Calculated properties

| crystal | space group | case | experiment | functional | remark | result |
|---|---|---|---|---|---|---|
| Fe4Ni2AlGa | P-4m2 | 2 + 2 superlattice | - | DFT-LDA | doubtful: it includes the strain energy of another functional's geometry | formation energy per atom -0.21 eV per atom |
| Er2GaIr3 | R-3m | - | - | r2SCAN meta-GGA | - | volume 17.5 Å³/atom |
| C3N6ScY | Cm | (1,1) superlattice | - | r2SCAN meta-GGA | - | me* 0.93 mₑ |
| CaO3SrV | P2/m | (1,1) superlattice | - | HSE06 hybrid DFT | not the ground state | ρ_calc 4.705 g/cm3; mean nearest-neighbor separation 2.327 Å; unit cell dimension a 5.872 Å; unit-cell edge length b 3.386 Å; c-axis length 8.047 Å; angle between the a and c axes of the conventional cell 90.05 deg |
| HfMn2Nb | P4/mmm | - | - | GGA-PBEsol | - | net magnetic moment μ 0.11 μ_B/atom |
| Al2SbAs | P-6m2 | 1 + 1 superlattice | - | r2SCAN meta-GGA | - | formation energy per atom -0.10 eV per atom |
| vanadium diselenide | R3m | - | - | v2-sregTM | - | spin polarisation near the Fermi level 8.04 %; maximum site-projected spin moment 0.971 μ_B |
| BeCdMgSSe2 | Pmm2 | (1,1) superlattice | - | optPBE-vdW | - | directional harmonic mean hole mass ⟨1/mh*⟩⁻¹ 0.475 mₑ |
| MnNi6Sn | P4/mmm | (2,2) superlattice | - | MS-PBEl | - | mean density of states in a window of roughly ±0.4 eV centred on EF 0.651 states/eV per atom; spin polarisation near the Fermi level -11.57 %; maximum site-projected spin moment 3.501 μ_B |
| A15 V3Si | Pm-3n | - | band gap 0 eV (a metal, no gap) | HSE06 hybrid DFT | - | calculated band-gap energy 0.00 eV |
| TiVMo2Se4Te4 | P3m1 | 1 + 1 superlattice | - | rSCAN | doubtful: it includes the strain energy of another functional's geometry | formation energy per atom -0.63 eV per atom |
| CrNb2Rh | P4/mmm | - | - | BLYP | - | calculated band-gap energy 0.00 eV |